Simulation summary

Compound	Space group	System	Theory	Remark	Result	experimental value
Au	I4/mmm	-	GGA-PBEsol	-	stiffness matrix element C44 44.41 GPa	-
WC-type WN	-	+0.5% uniaxial strain along [1-100]	GGA-PBEsol	-	calculated energy band gap 0.00 eV	-
Cd2AsI	P3m1, No. 156	-	PBE+D3(BJ)	doubtful	stiffness matrix element C44 1.96 GPa; isotropic Poisson ratio (VRH) 0.406	-
ordered Ge0.7Si0.3	R3m, No. 160	-	GGA-PBE	-	mean atomic volume 22.7 A^3/atom	-
Pb2ZrGeN4	Cm, No. 8	at 5 GPa	MACE-MPA-0 (machine-learned potential)	-	mean atomic volume 15.9 A^3/atom	-
ZrTa5C6	P-3m1, No. 164	-1% biaxial strain in the (0001) plane	GGA-PBE	-	a 3.160 Å; c-axis lattice parameter 15.75 Å; crystallographic density D_x 13.03 g/cm³; mean nearest-neighbour distance 2.237 Å; shortest Ta–neighbor distance in the first coordination shell 2.220 Å; distance from Ta to its farthest first-shell neighbor 2.243 Å	-
ordered W0.5Mo0.5S2	Pm, No. 6	-	optB88-vdW	-	mean atomic volume 18.7 A^3/atom	-
ordered Bi2Te1.5Se1.5	-	2D form, +0.75% biaxial strain in its plane	GGA-PBE	-	E_vac − E_VBM 5.67 eV	-
CaCuSe2	P4/mmm, No. 123	-	r2SCAN meta-GGA	-	mean atomic volume 23.0 A^3/atom	-
ordered In0.75Ga0.25Sb0.25P0.75	R3m, No. 160	-0.5% biaxial strain in the (0001) plane	HSE06 hybrid DFT	-	calculated smallest direct gap 0.856 eV	-
Cd2HgS3	I-4m2	-	GGA-PBEsol	-	harmonic mean of the directional hole effective masses 0.157 m0	-
ordered Sn1.5Ge1.5P4	R3, No. 146	-	GGA-PBE	-	bulk modulus B_0 44 GPa	-
MgZnO2	P3m1	+3.6% uniaxial strain along [0001]	DFT-LDA	-	strain energy 5.815 meV per atom; applied uniaxial stress (σ > 0 for tension) 4.984 GPa	-
Mo2Zr2C3N	R-3m, No. 166	-	PET-MAD-S 1.6 (machine-learned potential)	-	stiffness matrix element C44 101.7 GPa	-
HfMo2	Fd-3m, No. 227	-	revPBE	-	average DOS within approximately ±0.2 eV of the Fermi level 0.528 states/eV per atom	-
HoCoNiSb2	P4/nmm, No. 129	-	GGA-PBE	-	a 4.350 Å; c-axis lattice parameter 10.21 Å	-
Ga5AlP2As4	R3, No. 146	-	PBEsol+D3	-	harmonic mean of the directional hole effective masses 0.184 m0	-
pyrite-type HAlO2	-	-	SCAN	-	harmonic mean of the directional hole effective masses 1.116 m0	-
B20 CoSi	P213	-	GFN1-xTB (tight binding)	without LO-TO splitting	maximum zone-center phonon frequency (no LO-TO splitting) 410 cm-1	highest zone-centre phonon 423.4 cm⁻¹ (B20 cubic, single crystal, 40 K, inelastic neutron scattering)
TlGaSeTe	R3m, No. 160	+1.2% shear strain between [1-100] and [0001]	PBE+D3(BJ)	-	strain energy 0.200 meV per atom; shear stress component 0.180 GPa	-
4H-SiC	-	+2% uniaxial strain along [0001]	EDIP (force field)	-	mean atomic volume 10.5 A^3/atom	unstrained SiC (R3m): volume 10.33 Å³/atom (diffraction)
SrGaSnH	P3m1, No. 156	-	GW (G0W0 from LDA)	-	calculated smallest direct gap 0.738 eV	-
ZrO2	P42/nmc	-	PBE0@PBE	-	calculated smallest direct gap 6.884 eV	ZrO2 (tetragonal, P42/nmc): smallest direct gap 5.87 eV (film, nanostructure, 5 nm layers in Al2O3 nanolaminate, Al2O3 absorption subtracted, optical transmission and reflection)
κ-AlCo3C	Pm-3m, No. 221	-	GGA-PBEsol	-	polycrystalline P-wave velocity 7.698 km/s; transverse elastic wave velocity in the polycrystal 4.205 km/s; θ_D from the mean sound velocity 648.8 K	-